Simulation summary

At the DFT-HSE06 level, MgCuGaTe$_3$ [#8] (on the lattice of MgCuInTe3) shows an elastic-constant Debye temperature T$_D$ of 211.8 K. At the DFT-r2SCAN level, ordered Hg$_{0.6}$Zn$_{0.4}$S [#160] (on the lattice of Hg3Zn2Se5) shows a mean NN distance of 2.541 Å and an avg. NN distance at the S site (4 neighbors) of 2.594 Å. At the SOGGA level, Cu$_4$Ag [#87] shows a V/N of 12 A^3/atom. At the DFT-HSE06 level, Be$_8$CoIrAl$_2$ [#115] (at 6 GPa) shows a (V − V$_0$)/V$_0$ of -3.117 %. At the MS2 level, MoCo$_3$NiSi$_7$ [#25] (remark: doubtful: it includes the strain energy of another functional's geometry) shows a ΔE$_f$ of -0.2 eV atom⁻¹. At the DFT-HSE06 level, Cd$_3$SnSe$_4$ [#121] shows a calculated energy gap of 1.6 eV. According to DFT-PBEsol, UFeGa [#189] (+2.4% uniaxial strain along [0001], other dimensions held) has a density of states within about 0.2 eV of the Fermi energy of 1.732 states/eV per atom, a spin polarization around the Fermi energy of 35.30 %, a largest single-site spin moment (m$_{max}$) of 0.924 Bohr magnetons, an E(ε) − E(0) of 6.738 meV atom⁻¹ and a uniaxial stress (tension positive) of 5.301 GPa. As measured, C16H6N4O4 (P21) at ambient pressure has a volume of 10.83 Å³/atom (100 K, diffraction). According to PET-OMAD-S+D3(BJ) (machine-learned potential), C$_{16}$H$_6$N$_4$O$_4$ [#4] (at 3 GPa) has a V/N of 9 A^3/atom. At the DFT-r2SCAN level, MgSc4Ag2Zn [R-3m] shows a bulk modulus of 76 GPa. According to optB86b-vdW, Rb$_2$LaBiS$_4$ [#10] has a hole eff. mass (directional harmonic avg.) of 0.699 m_0. At the r2SCAN+D3(BJ) level, O [#67] (remark: doubtful) shows a mean NN distance of 1.203 Å, a b of 7.654 Å, a length of lattice vector c of 4.107 Å and a closest interatomic contact involving oxygen of 1.203 Å. According to DFT-PBEsol, A-La$_2$O$_3$ (+1% uniaxial strain along [11-20]) (remark: doubtful) has an electron effective mass of 1.27 m_0.